DFT results

Task: estimate the vdW-DF-cx result for orthorhombic PtSi (space group Pnma).
Answer: a-axis lattice constant 5.617 Å, cell length b 3.608 Å and lattice constant c 5.936 Å
In the lab, PtSi (Pnma) shows a = 5.577 Å (diffraction, on the paper's own axes).